{"formula": "GeS2", "sg": "Pa-3", "xc": "r2SCAN+D3(BJ)", "average DOS within approximately ±0.4 eV of the Fermi level [states/eV per atom]": 0.313, "E − E(I-42d) [meV atom⁻¹]": 428.7}
{"formula": "NaLuAs2O6", "sg": "R3", "xc": "r2SCAN+D3(BJ)-ATM", "cell volume per atom [Å^3/atom]": 13.2}
{"formula": "ordered Cs0.2K0.4Rb0.4F", "sg": "C2/m", "xc": "PET-MAD-S 1.6+D3(BJ) (machine-learned potential)", "cell volume per atom [Å^3/atom]": 21.4}
{"formula": "Ga5N3Sb2", "sg": "R3m", "xc": "PET-OMat-S (machine-learned potential)", "lowest Γ-point phonon frequency excluding acoustic modes (imaginary reported as negative) [cm-1]": -27.73}
{"formula": "ordered Cd0.5Zn0.5S0.25Se0.75", "sg": "Amm2", "xc": "r2SCAN", "electron band mass [mₑ]": 0.12}
{"formula": "MgRhNi2C", "sg": "P4/mmm", "case": "in the MgCoNi2C lattice", "xc": "AM05", "magnetization M [Bohr magnetons per atom]": 0.00}
{"formula": "Y2PtAu", "sg": "P4/mmm", "case": "in the Ca2PtAu lattice", "xc": "TM", "remark": "doubtful", "average DOS within approximately ±0.2 eV of the Fermi level [states/eV per atom]": 0.726, "Fermi velocity averaged over the Fermi surface [10⁵ m/s]": 5.269}
{"formula": "ordered Na0.8K0.2H", "sg": "R-3m", "xc": "r2SCAN+SOC", "cell volume per atom [Å^3/atom]": 15.3}
{"formula": "Mg2HgP2", "sg": "P3m1", "xc": "PBEsol", "formation enthalpy [eV per atom]": -0.36}
{"formula": "Cd2OSe", "sg": "P3m1", "case": "under 1 GPa pressure", "xc": "MACE-MPA-0 (machine-learned potential)", "cell volume per atom [Å^3/atom]": 22.2}
{"formula": "ordered MgSe0.5Te0.5", "sg": "R-3m", "xc": "WC", "electron band mass [mₑ]": 0.24}
{"formula": "Au8Al", "sg": "I4/mmm", "xc": "PBEsol", "remark": "doubtful", "average DOS within approximately ±0.2 eV of the Fermi level [states/eV per atom]": 0.336}
{"formula": "Ti3Rh", "sg": "Fm-3m", "xc": "r2SCAN-L", "remark": "not the ground state; doubtful: the cells may be in different spin or electronic states, so their differences needn't come from the stated change", "magnetization M [Bohr magnetons per atom]": 0.71}
{"formula": "Ba2ScZrO6", "sg": "Fm-3m", "xc": "PET-OMAD-S (machine-learned potential)", "aggregate compressional wave velocity VP [km/s]": 6.329, "speed of sound (shear waves, polycrystal) [km/s]": 3.556, "θD from elastic constants [K]": 483.1}
{"formula": "AgBO2", "sg": "I-42d", "xc": "SCAN+rVV10", "formation enthalpy [eV per atom]": -1.64}
{"formula": "RhCu2Al", "sg": "I4/mmm", "xc": "r2SCAN", "formation enthalpy [eV per atom]": -0.35}
{"formula": "Hf3VO8", "sg": "Immm", "xc": "HSE06", "maximum spin magnetic moment on a single atom [μ_B]": 0.886}
{"formula": "K2TlAsCl6", "sg": "R3", "case": "+1.6% biaxial strain parallel to (11-20), zero out-of-plane strain", "xc": "r2SCAN", "strain energy Es [meV atom⁻¹]": 1.941, "average of the two in-plane principal stresses (tension taken as positive) [GPa]": 0.594}
{"formula": "TeSbI", "sg": "P3m1", "xc": "r2SCAN+D3(BJ)", "calculated density [g/cm3]": 5.711, "mean nearest-neighbour distance [Å]": 3.054, "unit cell dimension a [Å]": 4.263, "c-axis lattice parameter [Å]": 6.950, "avg. NN distance at the Sb site (6 neighbors) [Å]": 3.095, "expt.": "TeSbI (Pnma): density = 5.96 g/cm³ (298 K, X-ray)"}
{"formula": "r-BN", "sg": "R3m", "case": "under 4.5 GPa pressure", "xc": "HSE06", "computed minimum direct energy gap [eV]": 6.169, "expt.": "BN (hexagonal (layered), P63/mmc): smallest direct gap = 6.42 eV (film, 300 K, photocurrent excitation spectroscopy)"}
{"formula": "Sr2AlTaO6", "sg": "I4/m", "xc": "PET-MAD-S 1.6 (machine-learned potential)", "cell volume per atom [Å^3/atom]": 11.8}
{"formula": "rock-salt GaTe", "sg": "Fm-3m", "case": "(001)-plane biaxial strain: +1.5%", "xc": "LDA", "lowest Γ-point phonon frequency excluding acoustic modes (imaginary reported as negative) [cm-1]": 66.24}
{"formula": "Nb3As", "sg": "Pm-3n", "xc": "HSE06", "lowest Γ-point phonon frequency excluding acoustic modes (imaginary reported as negative) [cm-1]": 129.8}
{"formula": "TiSiO4", "sg": "I-4m2", "xc": "PBEsol", "⟨ε∞⟩": 2.597, "long-wavelength refractive index n∞ averaged over polarisation directions": 1.612, "Δn (ne − no)": 0.000}